Computed values

At the r²SCAN+rVV10 level, Ge₃Bi₂S₆ (Cm) shows a lattice constant a of 6.600 Å, a lattice parameter b of 3.811 Å and a lattice parameter c of 20.22 Å.
At the r2SCAN level, Si substituting for Sn in BaAu2AlSn (Cmme) (1 in 6) shows a lattice constant a of 6.722 Å, a lattice parameter b of 6.765 Å, a lattice parameter c of 10.59 Å, a mean dopant–neighbour distance over the 4 closest atoms of 2.679 Å and an atomic volume change ΔΩ/Ω0 of -1.607 %.
According to r2SCAN, the point defect Ti_{U} in UPdCu₄ (F4̄3m) (25% Ti) has a lattice constant a of 6.911 Å, a mean dopant–neighbour distance over the 16 closest atoms of 2.865 Å and an atomic volume change ΔΩ/Ω0 of -2.719 %.
According to r2SCAN, Sr₃PdP₄ (Immm) has a lattice constant a of 4.677 Å, a lattice parameter b of 5.511 Å, a lattice parameter c of 15.26 Å, a ρ of 4.163 g/cm3, an average nearest-neighbor distance of 2.584 Å and a min. internuclear distance of 2.242 Å.
At the r2SCAN level, the point defect As_{Cu} in La₂Cu₂O₅ (Pbam) (1 in 8) shows a lattice constant a of 5.467 Å, a lattice parameter b of 10.55 Å, a lattice parameter c of 3.901 Å and an atomic volume change ΔΩ/Ω0 of 1.166 %.
At the r²SCAN+D3(BJ) level, As substituting for S (site 6 of 6) in Mo3ReS6Te2 (P1) (1 in 12) shows a lattice constant a of 3.245 Å, a lattice parameter b of 5.609 Å, a lattice parameter c of 13.44 Å, a mean dopant–neighbour distance over the 3 closest atoms of 2.544 Å and an atomic volume change ΔΩ/Ω0 of 0.448 %.
According to r2SCAN, orthorhombic MgGeN₂ has a lattice constant a of 5.497 Å, a lattice parameter b of 6.606 Å and a lattice parameter c of 5.171 Å. In the lab, it shows a = 5.494, b = 6.611, c = 5.166 Å (wurtzite-derived orthorhombic, powder, on the paper's own axes).
According to r2SCAN, MnAlB (C2/m) has a lattice constant a of 7.531 Å, a lattice parameter b of 2.928 Å, a lattice parameter c of 5.599 Å, a ρ of 4.990 g/cm3, an average nearest-neighbor distance of 1.981 Å and a lattice angle β of the conventional cell of 91.42 °.
At the PBEsol level, TiS₂ (I4₁/amd) shows a lattice constant a of 6.814 Å and a lattice parameter c of 9.569 Å.
At the r2SCAN level, Pd12Au3Bi (P4/mmm) shows a lattice constant a of 4.015 Å and a lattice parameter c of 15.82 Å.
At the r2SCAN level, FeCo₂Ge₂ (Pmma) shows a lattice constant a of 4.972 Å, a lattice parameter b of 3.790 Å and a lattice parameter c of 6.719 Å.
At the r2SCAN level, the point defect Li_{Cu} (site 2 of 3) in Pd₄NiCu₃ (P4/mmm) (1 in 12) shows a lattice constant a of 4.140 Å, a lattice parameter c of 6.134 Å, a mean dopant–neighbour distance over the 8 closest atoms of 2.559 Å and an atomic volume change ΔΩ/Ω0 of -0.179 %.
At the HSE06 level, NbAsO₅ (P4/n) shows a lattice constant a of 6.609 Å, a lattice parameter c of 4.125 Å, a ρ of 4.568 g/cm3, an average nearest-neighbor distance of 1.691 Å and a min. internuclear distance of 1.670 Å.
According to r2SCAN, the point defect Pb_{Li} (next to 4 Li and 4 Si) in Li₂ZnSi (F4̄3m) (1 in 16) has a lattice constant a of 6.141 Å, a mean dopant–neighbour distance over the 8 closest atoms of 2.800 Å and an atomic volume change ΔΩ/Ω0 of 7.230 %.
At the r2SCAN level, the point defect Fe_{Ti} in B11 TiAu (P4/nmm) (1 in 16) shows a lattice constant a of 3.324 Å, a lattice parameter c of 6.069 Å, a mean dopant–neighbour distance over the 14 closest atoms of 2.964 Å and an atomic volume change ΔΩ/Ω0 of -0.384 %.
According to r2SCAN, the point defect Hg_{Ga} in 3R-CuGaO₂ (25% Hg) has a lattice constant a of 3.116 Å, a lattice parameter c of 17.11 Å, a mean dopant–neighbour distance over the 6 closest atoms of 2.268 Å and an atomic volume change ΔΩ/Ω0 of 9.257 %.